Relaxed structures from a DFT study of interstitial N in BaTiO3 (R3m)

They can include metastable forms and reference structures, such as a clean host or a free molecule. Learned potentials proposed many of the starting structures, and made any amorphous part.

A periodic cell (Ba12NO36Ti12, charge +1, atomic moments summing to 1.6 μB), relaxed in r2SCAN with forces of up to 0.27 eV/Å left:
61
Lattice="-5.6797 6.5584 -4.6628 2.8399 8.198 4.6628 5.6797 6.5584 -4.6628" pbc="T T T"
Ba -0.003 9.879 -6.981
O 2.804 9.839 -6.91
O 1.346 12.378 -6.921
Ti -2.729 8.29 -5.831
Ti -0.02 13.053 -5.821
Ba -0.004 6.583 -4.676
Ba -2.799 11.44 -4.654
O -2.883 6.582 -4.601
O 2.803 6.568 -4.567
Ba 5.651 6.602 -4.605
O -1.464 9.068 -4.65
O 1.357 9.083 -4.591
O 4.256 9.088 -4.598
Ba 2.783 11.48 -4.647
O -0.034 11.582 -4.638
O 1.419 13.999 -4.586
O 4.215 13.988 -4.617
O 2.808 16.406 -4.578
Ti 2.824 14.803 -3.595
Ti 5.671 9.786 -3.51
Ti 0.035 9.773 -3.44
Ba 2.907 8.241 -2.404
O -0.148 8.264 -2.414
Ba -0.03 3.313 -2.309
O -1.53 5.762 -2.323
O 1.312 5.8 -2.259
Ba -2.902 8.248 -2.32
O 5.655 8.321 -2.298
O -1.479 10.73 -2.265
O 1.381 10.666 -2.257
O 7.079 10.778 -2.286
Ba 0.016 13.151 -2.322
O 1.378 15.633 -2.252
O 4.256 15.614 -2.257
O 2.809 3.303 -2.246
O 4.23 5.816 -2.244
O 4.182 10.727 -2.243
O 2.798 13.102 -2.242
Ba 5.565 13.135 -2.2
O -1.412 15.653 -2.235
O -2.748 13.183 -2.116
Ti -0.2 6.397 -1.271
Ti -2.859 11.566 -1.257
Ti 5.674 16.43 -1.267
Ti 2.827 11.511 -1.208
N 1.22 7.721 -0.396
O -0.087 5.021 -0.006
Ba 5.702 9.9 -0.003
Ba -0.1 9.977 0.035
O 1.364 2.549 0.076
O 4.216 7.481 0.104
O 2.817 9.859 0.119
O -1.449 12.332 0.111
O 1.34 12.347 0.069
O 4.225 12.333 0.097
O 7.029 12.357 0.105
O 1.593 7.073 0.609
Ti -0.054 13.167 1.055
Ti 5.655 13.154 1.12
Ti 3.063 8.385 1.28
O 1.392 9.068 2.411

A periodic cell (Ba12NO36Ti12, charge +1), relaxed in r2SCAN with forces of up to 0.11 eV/Å left:
61
Lattice="-5.6797 6.5584 -4.6628 2.8399 8.198 4.6628 5.6797 6.5584 -4.6628" pbc="T T T"
Ba 0.01 9.877 -6.977
O 2.804 9.83 -6.924
O 1.354 12.374 -6.922
Ti -2.755 8.312 -5.828
Ti -0.021 13.052 -5.828
O -1.467 9.091 -4.659
O -2.878 6.575 -4.608
Ba 0.002 6.594 -4.619
O 2.82 6.573 -4.563
Ba 5.675 6.602 -4.633
O 1.353 9.085 -4.598
O 4.29 9.091 -4.627
Ba -2.814 11.483 -4.633
Ba 2.73 11.462 -4.622
O -0.044 11.594 -4.643
O 1.422 14.008 -4.572
O 4.214 13.969 -4.593
O 2.821 16.392 -4.563
Ti 0 9.765 -3.453
Ti 5.687 9.789 -3.514
Ti 2.767 14.831 -3.534
Ba 2.947 8.29 -2.451
O -0.213 8.309 -2.422
Ba -0.016 3.324 -2.309
O -1.529 5.729 -2.345
O 4.251 5.815 -2.255
Ba -2.913 8.249 -2.314
O 5.666 8.314 -2.303
O -1.469 10.741 -2.269
O 1.393 10.688 -2.256
O 7.094 10.754 -2.273
Ba 0.008 13.153 -2.318
O 1.395 15.634 -2.252
O 4.262 15.604 -2.254
O 2.818 3.315 -2.24
O 4.19 10.74 -2.21
O 2.797 13.121 -2.221
Ba 5.578 13.123 -2.201
O -2.786 13.163 -2.159
O -1.406 15.651 -2.247
O 1.362 5.925 -2.055
Ti -2.829 11.557 -1.259
Ti 5.677 16.423 -1.275
Ti 2.792 11.513 -1.217
Ti -0.335 6.391 -1.103
N 1.277 7.465 -0.708
Ba -0.053 9.891 0.007
Ba 5.693 9.913 -0.01
O 1.389 2.542 0.067
O -0.125 4.964 0.067
O 4.22 7.482 0.089
O 2.801 9.862 0.112
O -1.442 12.309 0.091
O 1.347 12.328 0.063
O 7.046 12.358 0.107
O 4.242 12.387 0.173
O 1.511 7.208 0.525
Ti -0.036 13.156 1.055
Ti 5.72 13.159 1.117
Ti 3.048 8.376 1.232
O 1.388 9.065 2.408

A periodic cell (Ba26NO78Ti26, charge +1, atomic moments summing to 1.6 μB), relaxed in r2SCAN with forces of up to 0.13 eV/Å left:
131
Lattice="-2.8399 11.4772 -4.6628 -8.5196 -1.6396 -9.3255 -5.6797 6.5584 9.3255" pbc="T T T"
O -9.924 4.127 -11.565
O -9.972 9.049 -11.554
Ti -11.388 9.896 -10.582
O -8.412 3.227 -9.342
Ba -8.543 8.207 -9.323
O -12.81 10.718 -9.254
O -9.979 5.737 -9.201
O -11.375 8.175 -9.22
O -9.915 10.683 -9.216
O -7.125 10.68 -9.218
Ti -8.368 1.598 -8.382
Ti -11.38 6.584 -8.244
Ti -8.512 11.47 -8.226
N -9.819 2.726 -7.293
Ba -8.484 5.027 -6.986
Ba -5.7 9.835 -6.974
Ba -11.38 9.851 -6.991
O -8.501 0 -6.935
O -7.103 2.459 -6.927
O -5.703 4.894 -6.898
O -9.931 7.414 -6.891
O -7.137 7.415 -6.895
O -8.525 9.835 -6.896
O -12.754 12.313 -6.868
O -9.958 12.323 -6.866
O -11.406 4.907 -6.837
O -10.195 2.07 -6.299
Ti -5.705 3.28 -5.919
Ti -8.54 8.227 -5.902
Ti -11.374 13.121 -5.872
Ti -11.626 3.451 -5.694
Ba -5.702 6.556 -4.657
Ba -8.53 11.49 -4.653
Ba -2.847 11.454 -4.65
O -5.682 1.619 -4.556
O -9.964 4.115 -4.564
O -7.15 4.109 -4.574
O -4.256 4.121 -4.569
O -8.54 6.533 -4.571
Ba -11.379 6.623 -4.645
O -7.091 9.036 -4.568
O -4.299 9.031 -4.556
O -12.762 9.053 -4.571
O -9.965 9.053 -4.574
Ba -14.212 11.49 -4.649
O -11.354 11.475 -4.562
O -5.685 11.453 -4.569
O -15.606 13.957 -4.551
Ba -8.431 1.615 -4.509
O -12.803 13.955 -4.546
O -9.907 13.971 -4.547
Ti -8.555 4.918 -3.584
Ti -2.861 4.939 -3.591
Ti -5.693 9.827 -3.578
Ti -11.37 9.865 -3.579
Ti -14.216 14.766 -3.558
Ba -14.209 8.232 -2.371
Ba -11.378 3.281 -2.263
Ba -5.697 3.296 -2.325
O -9.953 5.742 -2.252
O -11.355 8.177 -2.252
Ba -8.529 8.207 -2.336
Ba -2.845 8.217 -2.316
O -12.794 10.704 -2.27
Ba -5.76 13.022 -2.341
Ba -11.368 13.135 -2.321
O -4.224 0.849 -2.223
O -8.526 3.26 -2.221
O -2.845 3.254 -2.228
O -12.76 5.755 -2.244
O -7.086 5.765 -2.236
O -4.304 5.763 -2.239
O -5.692 8.188 -2.238
O -9.928 10.684 -2.237
O -7.144 10.667 -2.231
O -4.246 10.688 -2.235
O -14.209 13.106 -2.223
O -8.527 13.1 -2.229
O -12.762 15.603 -2.222
Ti -11.346 6.551 -1.28
Ti -5.704 6.577 -1.252
Ti -14.196 11.477 -1.254
Ti -2.875 1.674 -1.216
Ti -8.537 11.479 -1.239
Ba -2.899 4.965 -0.06
Ba -8.528 4.925 0.005
O -12.711 7.345 0.032
Ba -11.331 9.868 -0.019
Ba -5.69 9.854 0.004
Ba -8.574 14.748 0.034
O -4.264 2.491 0.104
O -1.35 2.472 0.08
O -11.354 4.891 0.1
O -5.686 4.902 0.107
O -9.911 7.396 0.083
O -7.13 7.404 0.092
O -4.252 7.403 0.104
O -8.534 9.821 0.093
O -12.765 12.328 0.096
O -9.979 12.322 0.099
O -7.098 12.304 0.102
O -11.374 14.746 0.099
O -5.844 14.762 0.275
Ti -5.694 3.302 1.104
Ti -8.536 8.205 1.075
Ti -11.375 13.136 1.084
Ti -5.723 13.139 1.102
Ba -11.345 6.552 2.346
Ba -5.743 6.6 2.327
Ba -8.544 11.48 2.336
O -7.127 4.129 2.438
O -8.532 6.544 2.434
O -9.991 9.039 2.422
O -7.098 9.045 2.427
O -4.303 9.037 2.436
O -5.694 11.453 2.432
O -9.942 13.953 2.434
O -8.538 16.372 2.438
O -4.256 4.15 2.476
O -7.159 13.914 2.484
Ti -8.534 4.927 3.42
Ti -5.703 9.858 3.407
Ti -8.544 14.753 3.427
Ba -8.556 8.226 4.658
O -7.093 5.773 4.782
O -4.326 5.781 4.791
O -5.709 8.176 4.775
O -7.143 10.685 4.756
O -8.552 13.104 4.773
Ti -5.807 6.633 5.835
O -7.111 7.394 7.085

A periodic cell (Ba26NO78Ti26, charge +1, atomic moments summing to 1.6 μB), relaxed in r2SCAN with forces of up to 0.10 eV/Å left:
131
Lattice="-2.8399 11.4772 -4.6628 -8.5196 -1.6396 -9.3255 -5.6797 6.5584 9.3255" pbc="T T T"
O -9.984 9.058 -11.56
Ti -11.371 9.853 -10.57
Ba -8.509 -1.624 -9.307
O -8.568 3.304 -9.296
O -9.951 5.739 -9.254
Ba -8.585 8.3 -9.305
O -11.36 8.169 -9.223
O -12.794 10.675 -9.229
O -9.925 10.687 -9.224
O -7.125 10.667 -9.223
O -14.193 13.087 -9.225
Ti -8.52 1.63 -8.22
Ti -11.356 6.553 -8.24
Ti -8.517 11.501 -8.234
Ba -11.35 9.833 -6.979
Ba -5.674 9.886 -6.961
O -8.524 0.008 -6.905
O -9.968 2.48 -6.891
O -7.077 2.521 -6.925
O -11.361 4.885 -6.888
O -12.784 7.38 -6.895
O -9.899 7.382 -6.897
O -7.089 7.386 -6.887
O -8.514 9.798 -6.887
O -12.748 12.305 -6.896
O -9.955 12.304 -6.892
Ba -8.609 4.886 -6.848
O -5.539 4.919 -6.742
Ti -11.37 3.269 -5.891
Ti -5.654 3.293 -5.901
Ti -8.495 8.187 -5.909
Ti -11.351 13.106 -5.913
Ba -8.511 1.645 -4.656
Ba -14.176 11.454 -4.673
Ba -8.518 11.467 -4.653
O -5.682 1.607 -4.557
Ba -11.351 6.553 -4.641
Ba -5.675 6.563 -4.599
O -12.754 9.015 -4.561
O -9.962 9.025 -4.555
O -7.075 9.031 -4.556
O -4.286 9.043 -4.553
O -11.358 11.439 -4.558
O -5.684 11.456 -4.554
O -9.91 13.947 -4.566
O -15.635 13.962 -4.617
O -12.81 13.953 -4.569
O -9.919 4.107 -4.541
O -7.129 4.106 -4.54
O -4.24 4.059 -4.527
O -8.515 6.526 -4.55
Ti -2.859 4.895 -3.606
Ti -11.35 9.805 -3.57
Ti -5.682 9.844 -3.573
Ti -8.506 4.913 -3.544
Ti -14.162 14.696 -3.499
O -14.325 13.118 -2.382
Ba -11.296 13.116 -2.392
Ba -11.33 3.281 -2.315
Ba -5.681 3.276 -2.312
O -1.493 5.712 -2.296
Ba -14.189 8.144 -2.334
Ba -8.521 8.19 -2.319
Ba -2.873 8.214 -2.323
Ba -5.683 13.116 -2.327
O -4.239 0.833 -2.228
O -8.513 3.247 -2.221
O -2.836 3.245 -2.219
O -12.755 5.738 -2.235
O -9.955 5.741 -2.225
O -7.088 5.749 -2.216
O -4.303 5.748 -2.225
O -11.36 8.164 -2.228
O -5.687 8.173 -2.216
O -12.867 10.669 -2.236
O -9.924 10.674 -2.211
O -7.13 10.672 -2.223
O -4.243 10.688 -2.225
O -8.519 13.087 -2.222
O -12.769 15.553 -2.221
Ti -14.361 11.333 -1.31
Ti -2.841 1.645 -1.243
Ti -11.348 6.494 -1.222
Ti -5.684 6.555 -1.233
Ti -8.51 11.47 -1.233
N -12.928 12.591 -0.34
Ba -8.523 4.913 0.021
Ba -2.876 4.898 0.026
Ba -11.291 9.727 -0.01
Ba -5.674 9.833 0.01
Ba -8.47 14.772 0.002
O -4.283 2.47 0.106
O -1.393 2.489 0.108
O -11.368 4.916 0.088
O -5.683 4.888 0.113
O -12.819 7.415 0.104
O -9.896 7.377 0.111
O -7.111 7.382 0.113
O -4.224 7.388 0.105
O -8.51 9.804 0.107
O -9.949 12.336 0.148
O -7.065 12.309 0.108
O -11.333 14.732 0.155
O -12.553 11.925 0.653
Ti -5.675 3.274 1.089
Ti -8.499 8.19 1.099
Ti -5.662 13.11 1.085
Ti -11.103 13.269 1.3
Ba -11.357 6.557 2.334
Ba -5.673 6.554 2.344
O -7.128 4.098 2.444
O -4.239 4.107 2.436
O -8.516 6.506 2.441
O -9.947 9.011 2.434
O -7.061 9.015 2.433
O -5.66 11.437 2.429
Ba -8.466 11.451 2.354
O -7.115 13.957 2.44
O -8.516 16.37 2.43
O -9.894 13.972 2.459
Ti -8.506 4.916 3.435
Ti -5.657 9.821 3.42
Ti -8.394 14.825 3.504
Ba -8.51 8.185 4.671
O -8.531 13.079 4.75
O -7.076 5.739 4.764
O -4.277 5.74 4.766
O -5.672 8.155 4.761
O -7.124 10.654 4.755
Ti -5.671 6.545 5.754
O -7.121 7.388 7.1

A periodic cell (Ba12NO36Ti12, atomic moments summing to 0.8 μB), relaxed in r2SCAN with forces of up to 0.22 eV/Å left:
61
Lattice="-5.6797 6.5584 -4.6628 2.8399 8.198 4.6628 5.6797 6.5584 -4.6628" pbc="T T T"
Ba -0.011 13.075 -9.253
Ba -0.024 9.802 -6.952
O -2.886 9.785 -6.86
O 2.827 9.772 -6.868
O 1.363 12.278 -6.867
O 1.41 17.173 -6.862
O -0.034 14.692 -6.85
Ti 0.05 13.054 -5.78
O -0.143 11.438 -4.654
Ba 2.931 11.432 -4.727
Ba -0.019 6.548 -4.6
Ba -0.01 16.353 -4.602
O -2.868 6.492 -4.524
O 2.788 6.493 -4.543
O -4.303 8.989 -4.517
O -1.448 8.982 -4.527
O 4.258 8.969 -4.529
O 1.368 9.052 -4.505
O 1.378 13.857 -4.536
O 4.193 13.913 -4.541
O 2.798 16.348 -4.55
Ti -0.063 9.818 -3.552
Ti 2.889 4.911 -3.471
Ti 5.671 9.777 -3.513
Ti 2.83 14.651 -3.455
O 1.491 11.302 -2.624
Ba -0.015 3.249 -2.256
O -1.434 5.665 -2.254
O 4.194 5.685 -2.278
Ba 2.899 8.081 -2.278
Ba -2.862 8.156 -2.265
Ba 5.669 13.065 -2.275
O 1.362 5.703 -2.208
O -0.109 8.053 -2.234
O 4.152 10.634 -2.196
O -1.437 10.656 -2.212
O -2.89 13.053 -2.185
Ba -0.144 13.214 -2.243
O 2.916 13.244 -2.177
O -1.446 15.572 -2.163
O 1.344 15.578 -2.207
O 4.257 15.606 -2.189
N 1.333 10.185 -1.958
Ti 0.002 6.546 -1.206
Ti -2.857 11.417 -1.173
Ti -0.025 16.387 -1.187
Ti 5.667 16.354 -1.171
Ti 2.891 11.473 -1.096
Ba 2.794 4.897 0.061
O 1.382 7.371 0.1
O 4.179 7.364 0.135
O 1.349 12.25 0.063
O 4.193 12.241 0.098
O -1.447 12.27 0.136
O 7.019 12.264 0.117
O -0.028 4.834 0.156
Ba -0.116 9.78 0.162
O 2.861 9.791 0.228
Ti 2.802 8.188 1.144
Ti 0.003 13.08 1.126
O 1.354 8.982 2.474

A periodic cell (Ba12NO36Ti12, charge -1), relaxed in r2SCAN with forces of up to 0.18 eV/Å left:
61
Lattice="-5.6797 6.5584 -4.6628 2.8399 8.198 4.6628 5.6797 6.5584 -4.6628" pbc="T T T"
Ba 0.01 13.09 -9.266
Ba 0.001 9.805 -6.939
O 2.832 9.893 -6.937
O -1.424 12.285 -6.876
O 1.372 12.298 -6.886
O 0.004 14.705 -6.865
O 1.429 17.2 -6.874
Ti -0.022 13.069 -5.85
O -2.859 6.561 -4.587
O -4.278 9.038 -4.57
Ba 2.819 11.439 -4.63
O 1.439 13.912 -4.556
O 2.83 16.332 -4.55
Ba -0.017 16.366 -4.619
O 1.419 18.817 -4.553
O -1.387 9.005 -4.547
O 1.409 8.983 -4.543
O 4.288 9.028 -4.55
Ba -2.769 11.428 -4.522
O 0.009 11.432 -4.543
O -1.447 13.929 -4.543
O 4.234 13.895 -4.549
Ti 0.008 9.738 -3.495
Ti 5.687 9.834 -3.546
Ti 2.805 14.722 -3.54
Ti 2.781 4.837 -3.421
O 1.591 6.284 -2.938
O -1.425 5.763 -2.254
Ba -2.859 8.171 -2.301
Ba -0.036 13.075 -2.293
Ba 5.661 13.082 -2.274
O 1.386 15.536 -2.267
O 0.064 17.924 -2.261
O -0.042 8.228 -2.194
Ba 2.931 8.273 -2.246
O -1.452 10.66 -2.182
O 1.449 10.655 -2.218
O 4.24 10.676 -2.2
O -2.867 13.086 -2.211
O 2.832 13.075 -2.225
O -1.419 15.565 -2.218
O 4.271 15.588 -2.247
N 1.361 5.399 -1.876
Ti -0.047 6.534 -1.159
Ti -2.875 11.472 -1.159
Ti 2.829 11.457 -1.191
Ti -0.046 16.331 -1.201
Ti 5.669 16.254 -1.144
Ba 2.724 14.733 -0.071
O 5.833 14.752 -0.122
O 1.423 7.407 0.118
Ba -0.028 9.822 0.052
O 2.841 9.807 0.098
O -1.423 12.301 0.11
O 1.38 12.299 0.082
O 4.268 12.287 0.134
O -0.058 4.89 0.184
Ti 2.793 8.173 1.132
Ti -0.017 13.037 1.185
O 1.411 9.042 2.371
Ba 2.769 11.397 2.362

A periodic cell (Ba12NO36Ti12, charge -1), relaxed in r2SCAN with forces of up to 0.27 eV/Å left:
61
Lattice="-5.6797 6.5584 -4.6628 2.8399 8.198 4.6628 5.6797 6.5584 -4.6628" pbc="T T T"
O 1.383 12.355 -6.937
O 0.095 14.918 -6.918
O 1.466 17.303 -6.888
O -1.388 11.695 -6.511
Ti -0.021 13.147 -5.932
Ba 0.023 6.609 -4.664
Ba 2.873 11.507 -4.685
O -2.807 6.574 -4.585
O -1.394 9.098 -4.628
O 1.405 9.089 -4.596
O 4.296 9.05 -4.593
O 1.458 14.007 -4.623
O 4.253 13.983 -4.609
O 2.864 16.412 -4.605
O 1.439 18.931 -4.562
O 0.1 11.522 -4.493
Ti 0.022 9.92 -3.586
Ti 2.861 14.771 -3.605
Ti 2.937 5 -3.499
Ti 5.676 9.796 -3.544
N 4.264 6.283 -2.645
Ba -2.808 8.223 -2.353
Ba 2.974 17.957 -2.357
O -2.803 3.333 -2.287
Ba 0.027 3.319 -2.34
O -1.367 5.789 -2.268
O 1.45 5.796 -2.26
O 0.015 8.204 -2.25
Ba 2.777 8.359 -2.317
O -1.43 10.701 -2.254
O 4.242 10.743 -2.275
O -2.808 13.129 -2.263
Ba 5.701 13.149 -2.331
Ba 0.029 13.171 -2.33
O 2.851 13.163 -2.284
O -1.367 15.587 -2.305
O 1.433 15.624 -2.272
O 4.321 15.621 -2.314
O 1.448 10.746 -2.231
Ti 0.049 16.451 -1.265
Ti 0.022 6.57 -1.232
Ti -2.811 11.507 -1.225
Ti 2.903 11.577 -1.224
Ti 5.725 16.343 -1.226
Ba -2.728 14.789 -0.091
O 5.625 14.82 -0.076
O 4.252 7.407 0.025
Ba 0.039 9.87 -0.008
Ba 5.697 9.905 -0.007
O 4.28 12.381 0.03
O 1.41 2.521 0.059
Ba 2.764 4.942 0.119
O 0.012 4.954 0.06
O 1.458 7.437 0.079
O 2.875 9.858 0.072
O -1.359 12.332 0.059
O 1.432 12.364 0.067
Ti 2.891 8.243 1.07
Ti 0.034 13.123 1.098
O 5.61 11.408 2.342
O 1.445 9.083 2.375

A periodic cell (Ba12NO36Ti12, charge +4, atomic moments summing to 0.8 μB), relaxed in r2SCAN with forces of up to 0.19 eV/Å left:
61
Lattice="-5.6797 6.5584 -4.6628 2.8399 8.198 4.6628 5.6797 6.5584 -4.6628" pbc="T T T"
O -2.842 9.806 -6.896
O 2.846 9.825 -6.909
Ba 0.07 9.863 -6.918
O -1.397 12.314 -6.898
O 1.427 12.31 -6.935
O 0.013 14.755 -6.91
Ti -2.696 8.256 -5.753
Ti 0.092 13.264 -5.802
Ba -5.631 6.575 -4.663
O 4.275 8.977 -4.654
Ba 2.837 11.543 -4.681
O 2.841 6.433 -4.571
O -2.843 6.556 -4.551
Ba 0.065 6.603 -4.622
O -1.421 9.021 -4.576
O 1.411 9.052 -4.561
O -0.011 11.436 -4.554
Ba -2.788 11.543 -4.603
O 1.427 13.889 -4.605
O 4.25 13.949 -4.556
O -1.409 13.965 -4.588
O -4.215 9.043 -4.541
O 2.841 16.346 -4.541
O 1.5 18.849 -4.487
Ba 0.2 16.203 -4.256
Ti 5.674 9.75 -3.772
Ti 0.032 9.869 -3.565
Ti 2.991 14.769 -3.48
Ti 3.11 5.003 -3.387
Ti -2.803 5.105 -3.387
O 4.089 10.599 -2.457
Ba 5.819 13.401 -2.42
O -1.44 5.731 -2.287
O 1.4 5.687 -2.319
O 0.001 8.145 -2.254
Ba 2.839 8.168 -2.312
O 1.326 10.672 -2.252
Ba -0.045 13.166 -2.297
O 4.268 15.595 -2.257
Ba -2.777 8.239 -2.239
O -1.586 10.656 -2.23
O -2.883 13.053 -2.221
O 2.817 13.077 -2.242
O 1.433 15.564 -2.113
O 6.26 10.846 -2.014
N 4.996 10.908 -1.553
Ti 5.725 16.478 -1.252
Ti 0.148 6.597 -1.213
Ti 2.518 11.55 -1.195
Ti -2.664 11.626 -1.002
O 4.597 11.826 -0.665
O 1.435 7.363 -0.023
Ba -0.008 9.841 0.012
O 2.862 9.845 0.026
O 0.014 4.842 0.051
O -1.358 12.299 0.055
O 1.489 12.325 0.08
Ti 2.951 8.323 1.125
Ba 2.894 11.49 2.306
O 4.203 9.003 2.391
O 1.409 9.104 2.372

A periodic cell (Ba26NO78Ti26, charge -1), relaxed in r2SCAN with forces of up to 0.13 eV/Å left:
131
Lattice="-2.8399 11.4772 -4.6628 -8.5196 -1.6396 -9.3255 -5.6797 6.5584 9.3255" pbc="T T T"
O -9.919 4.116 -11.589
O -9.962 9.002 -11.565
Ti -11.357 9.827 -10.586
O -8.469 3.281 -9.329
Ba -8.525 8.196 -9.333
O -9.971 5.759 -9.24
O -11.368 8.172 -9.229
O -9.9 10.65 -9.224
O -12.806 10.667 -9.232
O -7.117 10.669 -9.229
Ti -8.56 1.626 -8.274
Ti -11.369 6.553 -8.248
Ti -8.494 11.459 -8.227
N -10.087 2.28 -7.216
Ba -8.471 5.048 -7.041
Ba -11.36 9.837 -6.988
Ba -5.674 9.839 -6.994
O -8.481 -0.073 -6.921
O -7.077 2.457 -6.942
O -11.392 4.9 -6.916
O -5.691 4.9 -6.907
O -12.812 7.4 -6.904
O -9.912 7.412 -6.902
O -7.112 7.427 -6.903
O -8.512 9.831 -6.897
O -12.753 12.312 -6.894
O -9.951 12.307 -6.877
O -9.596 3.023 -6.147
Ti -11.422 3.31 -5.866
Ti -5.736 3.273 -5.921
Ti -8.518 8.213 -5.893
Ti -11.343 13.129 -5.87
Ba -11.361 6.588 -4.659
Ba -5.691 6.552 -4.663
Ba -14.195 11.485 -4.668
Ba -8.518 11.495 -4.656
O -5.684 1.607 -4.566
O -7.162 4.106 -4.584
O -4.246 4.121 -4.569
O -8.508 6.579 -4.571
O -12.761 9.044 -4.581
O -7.078 9.043 -4.573
O -4.287 9.026 -4.575
O -9.959 9.051 -4.579
O -5.677 11.447 -4.576
O -11.354 11.458 -4.57
O -15.605 13.941 -4.571
O -12.802 13.943 -4.562
O -9.926 13.947 -4.567
Ba -8.455 1.544 -4.532
O -10.048 4.301 -4.334
Ti -8.556 4.946 -3.551
Ti -2.854 4.92 -3.596
Ti -11.365 9.845 -3.577
Ti -5.677 9.829 -3.582
Ti -14.204 14.744 -3.564
Ba -11.36 3.28 -2.297
Ba -5.691 3.285 -2.33
O -2.844 3.252 -2.256
O -12.749 5.738 -2.274
O -4.291 5.766 -2.259
Ba -14.195 8.197 -2.348
O -11.362 8.189 -2.262
Ba -8.526 8.203 -2.325
Ba -2.834 8.195 -2.334
O -12.79 10.684 -2.277
Ba -11.361 13.124 -2.336
Ba -5.71 13.073 -2.332
O -4.234 0.829 -2.249
O -8.508 3.256 -2.213
O -9.918 5.81 -2.157
O -7.07 5.77 -2.233
O -5.682 8.183 -2.246
O -9.926 10.668 -2.234
O -7.135 10.657 -2.235
O -4.24 10.661 -2.245
O -14.197 13.093 -2.245
O -8.529 13.075 -2.238
O -12.772 15.598 -2.232
Ti -2.833 1.643 -1.259
Ti -5.689 6.563 -1.254
Ti -14.196 11.44 -1.258
Ti -11.388 6.579 -1.237
Ti -8.53 11.469 -1.249
O -1.372 2.434 0.006
Ba -14.191 4.912 -0.013
Ba -8.523 4.923 0.008
Ba -2.859 4.942 -0.037
O -12.747 7.348 0.027
Ba -11.371 9.833 -0.002
Ba -5.683 9.838 -0.002
Ba -8.53 14.756 -0.006
O -4.272 2.475 0.075
O -11.362 4.873 0.099
O -5.689 4.904 0.069
O -9.92 7.418 0.116
O -7.128 7.406 0.096
O -4.244 7.401 0.084
O -8.525 9.825 0.099
O -12.735 12.332 0.074
O -9.957 12.316 0.095
O -7.076 12.311 0.094
O -11.353 14.742 0.09
O -5.697 14.733 0.076
Ti -5.641 3.309 1.1
Ti -8.534 8.206 1.088
Ti -11.346 13.13 1.073
Ti -5.682 13.122 1.079
Ba -11.371 6.56 2.321
Ba -5.695 6.565 2.322
Ba -8.532 11.475 2.332
O -7.159 4.117 2.414
O -4.369 4.102 2.397
O -8.53 6.544 2.426
O -9.976 9.045 2.435
O -7.083 9.043 2.427
O -5.688 11.459 2.42
O -9.918 13.949 2.42
O -7.125 13.95 2.417
O -8.523 16.367 2.419
Ti -8.523 4.921 3.408
Ti -5.688 9.849 3.406
Ti -8.517 14.75 3.41
O -4.313 5.734 4.725
O -7.087 5.757 4.749
Ba -8.536 8.207 4.654
O -5.685 8.172 4.746
O -7.129 10.673 4.747
O -8.524 13.094 4.741
Ti -5.69 6.564 5.739
O -7.124 7.381 7.06
